We ran HSE06 on pyrite-type zinc peroxide (uniaxial [110] strain of +3%, laterally clamped) and found that its calculated minimum direct energy gap is 4.408 eV and its median ħω of optical transitions is 11.65 eV.

We ran PBEsol on AlB$_5$N$_6$ [P3m1] (external pressure of 6 GPa) and found that its lowest optical phonon frequency at Γ (imaginary shown as negative) is 152.1 cm⁻¹, its average high-frequency dielectric constant is 4.832, its mean long-wavelength refractive index is 2.198 and its birefringence n$_∥$ − n$_⊥$ relative to the optic axis is 0.051.

We ran GW (G0W0@r²SCAN) on Sc$_2$S$_2$Te [Immm] (under biaxial strain of +3% in the (001) plane) and found that its calculated energy band gap is 2.3 eV.

We ran r2SCAN on CdAgSeF [P4/nmm] and found that its density ρ is 7.449 g/cc, its average nearest-neighbor distance is 2.574 Å, its a-axis lattice constant is 3.909 Å, its lattice constant c is 9.287 Å and its mean Cd-site bond distance (CN = 4) is 2.368 Å.

We ran PET-OMat-S (machine-learned potential) on GaInAl2N4 [C2/m] (+0.75% uniaxial strain along [001]) and found that its atomic volume is 10 Å³/atom.

We ran PET-OMAD-S (machine-learned potential) on Ga5SeS4 [Immm] and found that its E$_f$ is -0.4 eV atom⁻¹.

We ran r²SCAN+rVV10 on SnHgSeTe [R3m] and found that its atomic volume is 27 Å³/atom.

We ran PBEsol on CoIrZr$_2$ [P4/mmm] and found that its E$_f$ is -0.6 eV atom⁻¹.

When NiPd$_2$Si$_4$ [C2/m] (+1.6% uniaxial deformation along [100]) is calculated with PBEsol (remark: doubtful: it relaxed to a cell whose proportions differ from the given one's by over 8%), the density of states within about 0.2 eV of the Fermi energy is 0.335 states/eV per atom, the energy relative to the unstrained structure is 0.917 meV atom⁻¹ and the uniaxial tensile stress (negative in compression) is 1.166 GPa.

When AuScTe$_2$ [R$\bar{3}$m] (with the lattice vectors of ScInTe$_2$) is calculated with HISS (remark: doubtful), the calculated energy band gap is 0.3 eV.

We ran HSE12s on Sr$_2$Ra$_2$SiGe [P$\bar{4}$m2] (remark: doubtful) and found that its hole conductivity effective mass (directional harmonic mean) is 0.529 m_0.

When Ba4Bi2S [I4/mmm] (at 4.5 GPa) is calculated with r2SCAN, the calculated minimum direct energy gap is 0.713 eV.

We ran HSE06 on GaAgLa [P6$_3$/mmc] and found that its density of states within about 0.2 eV of the Fermi energy is 0.781 states/eV per atom.

When SiSSe [P222$_1$] is calculated with r²SCAN+D3(BJ), the ΔE relative to the Pmm2 configuration is -13.95 meV atom⁻¹.

We ran Stillinger-Weber (force field) on Zn$_4$HgS$_2$Se$_3$ [R3m] and found that its single-crystal elastic constant C44 is 25.03 GPa, its VRH Poisson's ratio is 0.329, its longitudinal wave velocity of the polycrystalline aggregate is 4.409 km s⁻¹, its transverse elastic wave velocity in the polycrystal is 2.226 km s⁻¹ and its elastic-constant Debye temperature T$_D$ is 262.8 K.

When CuLiPb$_2$S$_2$F$_2$ [P$\bar{4}$m2] is calculated with TM (remark: doubtful: it includes the strain energy of another functional's geometry), the E$_f$ is -1.4 eV atom⁻¹.

We ran TPSS on Ge$_3$Si$_4$C$_3$ [R3m] and found that its density of states within about 0.2 eV of the Fermi energy is 0.151 states/eV per atom.

Measurements on Al4SiC4 (P63mc) find a volume of 11.20 Å³/atom (298 K, diffraction). When Al$_4$SiC$_4$ [P6$_3$mc] is calculated with PET-OMAD-S+D3(BJ) (machine-learned potential), the atomic volume is 11 Å³/atom.

When AlCu$_6$Ge [P4/mmm] is calculated with HISS, the calculated energy band gap is 0.0 eV.

We ran PBEsol on K3SbO4 [P-43n] (-3% biaxial strain in the (001) plane) and found that its atomic volume is 20 Å³/atom.

When Al$_3$PtTi$_2$ [P6$_3$/mmc] is calculated with vdW-DF-C09, the magnetization M is 0.1 μ_B/atom.

In experiments on In2Te3 (F-43m) at ambient pressure, the volume is 35.18 Å³/atom (diffraction). We ran r²SCAN+D3(BJ) on Bi2Te3-type indium(III) telluride [R$\bar{3}$m] (external pressure of 1 GPa) and found that its atomic volume is 30 Å³/atom.

We ran HSE06 on AlPtPdHf [F$\bar{4}$3m] and found that its atomic volume is 16 Å³/atom.

We ran r2SCAN on FeCoNi5 [R3m] and found that its density of states within about 0.2 eV of the Fermi energy is 0.963 states/eV per atom, its spin polarization around the Fermi energy is -71.11 % and its largest local magnetic moment (spin contribution) is 2.824 Bohr magnetons.

We ran HSE06 on Pd$_3$S [Cmcm] (-3% uniaxial deformation along [100]) and found that its atomic volume is 16 Å³/atom.

We ran PBEsol on CoPb$_2$PO$_6$ [Fm$\bar{3}$m] and found that its incompressibility is 175 GPa.

We ran PET-OMat-S (machine-learned potential) on AlBa$_2$P$_2$ [Cmc2$_1$] (remark: without LO-TO splitting) and found that its ω$_{max}$(Γ) is 395 cm⁻¹.

We ran PBEsol on Al$_2$NiCoIr$_2$Hf$_2$ [P$\bar{4}$m2] and found that its density of states within about 0.2 eV of the Fermi energy is 0.498 states/eV per atom, its spin polarization around the Fermi energy is 17.79 % and its largest local magnetic moment (spin contribution) is 0.993 Bohr magnetons.

We ran r²SCAN+SOC on SnInRhCa [Cmc2$_1$] (external pressure of 2 GPa) and found that its density of states within about 0.2 eV of the Fermi energy is 0.434 states/eV per atom.

When SrSnSe2 [Pmc21] is calculated with r2SCAN, the atomic volume is 30 Å³/atom.

As measured, unstrained SiO2 (P42/mnm) has an optical gap of 8.75 eV (single crystal, 290 K, optical absorption threshold). When alpha-cristobalite silica [P4$_1$2$_1$2] (+3% [001]/[110] shear strain) is calculated with rMS-RPBEl, the calculated minimum direct energy gap is 6.183 eV.

As measured, Na5NpO6 (C2/m) has a volume of 13.07 Å³/atom (298 K, diffraction). We ran r2SCAN on Na5NpO6 [C2/m] and found that its atomic volume is 13 Å³/atom.